DFT results

When trigonal LaCuCdP2 (space group P3m1) (gap: HSE06, wavelength: 589, thickness: 500) is calculated with r2SCAN with independent particles and HSE06's gap, the ε∞ (IPA) is 12.59.
We ran r2SCAN+rVV10 on Na2TiF6 (space group P321) (remark: without LO-TO splitting) and found that its ω_max(Γ) is 639 cm^-1.
When K4BeSb2 (space group R-3m) is calculated with r2SCAN+rVV10, the crystal density is 2.44 g/cm3, the ΔE vs. competing phases is 0 meV/atom and the E_coh per atom is 2.36 eV/atom.
We ran Boltzmann equation in PET-MAD (on a structure that the potential relaxed and DFT didn't) on cubic LiMgP (space group F-43m) (temperature: 300) and found that its orientationally averaged κph at room temperature from the BTE with MLIP force constants is 13.80 W/m·K, its lattice contribution to the thermal conductivity at room temperature, maximum over all directions (Boltzmann transport, machine-learnt potential) is 13.80 W/m·K, its Boltzmann-transport lattice thermal conductivity κl along the poorest-conducting direction at room temperature from a machine-learned force field is 13.8 W/m·K, its lattice thermal conductivity anisotropy ratio κ_max/κ_min at room temperature (BTE, machine-learned potential) is 1.00, its average lattice thermal conductivity without isotope scattering at room temperature from the Boltzmann transport equation with a machine-learned interatomic potential is 14.40 W/m·K and its mean relative phonon linewidth at room temperature (BTE, machine-learning potential) is 1.0 %.
In experiments on FeAs2 (Pnnm), the volume is 15.24 Å³/atom (diffraction). We ran r2SCAN on loellingite FeAs2 and found that its volume per atom is 15.0 Å³/atom.
When rocksalt ZrAs is calculated with r2SCAN+rVV10, the ΔHf is -1.29 eV/atom.
When ScAs (space group Fm-3m) is calculated with PET-OMat, quasi-harmonic to first order (on a structure that the potential relaxed and DFT didn't), the average linear thermal expansion coefficient at room temperature (machine-learning potential) is 12.0 ×10⁻⁶ K⁻¹, the MLIP-predicted mean CLTE, 300 K to 1000 K is 12.7 ×10⁻⁶ K⁻¹, the average Grüneisen parameter at room temperature from a machine-learning potential is 1.58, the linear thermal expansion coefficient along the a axis at room temperature from a machine-learning potential is 12.0 ×10⁻⁶ K⁻¹, the linear thermal expansivity parallel to b at room temperature (machine-learned force field) is 12.0 ×10⁻⁶ K⁻¹ and the thermal expansion coefficient along the c axis at room temperature from a machine-learned potential is 12.0 ×10⁻⁶ K⁻¹.
We ran r2SCAN on orthorhombic Sc2Pt3Si2 (space group Pbam) and found that its net magnetic moment μ is 0.00 μB/atom.
When cubic LiZnSb (space group F-43m) is calculated with r2SCAN+rVV10, harmonic, the maximum phonon energy ħω_max (r²SCAN) is 337 cm^-1, the frequency of the leading phonon instability in r²SCAN (negative, 0 if no mode is unstable) is 0 cm^-1, the r2SCAN-calculated lowest optical vibrational frequency at Γ (minus sign for imaginary modes) is 155 cm^-1, the antimony phonon band centre ωav (r2SCAN) is 114 cm^-1, the RMS displacement of Sb along one axis at 0 K (r2SCAN) is 0.0397 angstrom and the mean force constant of Sb (r2SCAN) is 119 N/m.
We ran r2SCAN on MgSnF6 (space group Fm-3m) and found that its ΔHf is -3.16 eV/atom.
When cubic Au2TiAl (space group Fm-3m) is calculated with PBEsol, the PBEsol (∂P/∂T)_V at room temperature is 6.60 MPa/K.
We ran r2SCAN+rVV10 on rhombohedral Sr2SbBr (space group R-3m) (remark: without LO-TO splitting) and found that its ω_max(Γ) is 141 cm^-1.
When tetragonal Tl2HgSnTe4 (space group I-42m) is calculated with r2SCAN+rVV10, the net magnetic moment μ is 0.00 μB/atom.
When cubic KTaF6 (space group Fm-3m) is calculated with PBEsol, of the electrons alone, the refractive index is 1.316 and the birefringence is 0.000.
We ran r2SCAN+rVV10 on AgCu2TaS4 (space group P-42m) and found that its net magnetic moment μ is 0.00 μB/atom.
We ran r2SCAN+D4 on tetragonal YOBr (space group P4/nmm) and found that its conduction-band effective mass is 0.70 m0.
When Sr2AlNbO6 (space group Fm-3m) is calculated with HSE06, the theoretical Eg^dir is 4.51 eV and the bandgap calculated with spin–orbit coupling (SOC) is 4.47 eV.
When cubic Cs2AgYBr6 (space group Fm-3m) is calculated with HSE06, the theoretical Eg^dir is 5.08 eV.
We ran r2SCAN+rVV10, calibrated on half-Heusler ZrRhSb (element: Sb) and found that its δIS(¹²¹Sb) is 2.54 mm/s.
We ran r2SCAN on trigonal YCuZnP2 (space group P3m1) and found that its ε_inf is 15.60, its minimum optical phonon frequency at q = 0 is 86 cm^-1 and its max. Gamma-point phonon frequency (incl. LO/TO splitting) is 349 cm^-1.
When tetragonal SrPtAl3 (space group I4mm) is calculated with r2SCAN, the net magnetic moment μ is 0.00 μB/atom.
When elpasolite Cs2KAlF6 is calculated with r2SCAN, the crystal density is 4.25 g/cm3, the ΔE vs. competing phases is -34 meV/atom and the E_coh per atom is 4.57 eV/atom.
When ScNi2Al (space group Fm-3m) is calculated with PBEsol, fully quasi-harmonic, the direction-averaged CLTE (PBEsol, full QHA, T = 300 K) is 13.4 ×10⁻⁶ K⁻¹.
When A15 Nb3Ga (space group Pm-3n) is calculated with r2SCAN, the ΔHf is -0.24 eV/atom.